DFT results

With DFT (PBEsol), we obtain for Ca3NAs (Pm-3m) a calculated electronic band gap of 0.7 eV. Calculations on a (11-20)-oriented NaNbSe<sub>2</sub> surface (P6<sub>3</sub>/mmc) (3.5-Å-thick slab) with DFT (PBEsol) yield a calculated electronic band gap of 0.0 eV. Calculations on MgZnI4 (P2/m) with PBE+D3(BJ) yield a calculated electronic band gap of 2.0 eV. Calculations on a two-dimensional structure of BiSbTe<sub>3</sub> with AM05 yield a calculated electronic band gap of 0.8 eV. Calculations on a (110)-oriented RhPd surface (P4/mmm) (5.8-Å-thick slab) with DFT (PBEsol) yield a calculated electronic band gap of 0.0 eV. Calculations on the (11-20) surface of Al2GaP2As (P3m1) (3.9 Å film) with HSE06@PBE yield a calculated electronic band gap of 2.8 eV. Calculations on the (010) surface of TiIrO4 (Cmmm) (6.5 Å film) with DFT (PBE) yield a calculated electronic band gap of 0.0 eV. With r2SCAN meta-GGA, we obtain for a (0001)-oriented α-quartz GeO<sub>2</sub> surface (5.7-Å-thick slab) a calculated electronic band gap of 2.7 eV. As measured, bulk GeO2 (hexagonal, quartz type, P3121) has a band gap of 6.6 eV. Calculations on MgZn<sub>2</sub>O<sub>3</sub> (Cm) with DFT (PBE) yield a calculated electronic band gap of 1.4 eV. Measurements on MgZn2O3 (alloy, P63mc) find a band gap of 3.99 eV (film, optical transmission). Calculations on Li<sub>2</sub>RhGa (F-43m) with DFT-LDA yield a calculated electronic band gap of 0.0 eV. Calculations on a two-dimensional structure of SnPtS<sub>2</sub>Se<sub>2</sub> (Pm) (2 ML) with optB88-vdW yield a calculated electronic band gap of 0.8 eV. Calculations on a film with its surfaces parallel to the (110) planes of BPC<sub>2</sub> (~11 Å thick ({112} of the parent tetragonal lattice), outermost B replaced by Ga) with DFT-LDA yield a calculated electronic band gap of 0.2 eV. With rev-vdW-DF2, we obtain for PbZrSeS2 (Pm) a calculated electronic band gap of 0.0 eV. With DFT (PBEsol), we obtain for a (111)-oriented VZn<sub>3</sub> surface (Pm-3m) (4.3-Å-thick slab) a calculated electronic band gap of 0.0 eV. Calculations on a (100)-oriented RbAlO<sub>2</sub> surface (Pna2<sub>1</sub>) (8.5-Å-thick slab) with HSE06@PBE yield a calculated electronic band gap of 3.7 eV. Calculations on NbGa<sub>3</sub> (Fmmm) with r2SCAN meta-GGA yield a calculated electronic band gap of 0.0 eV.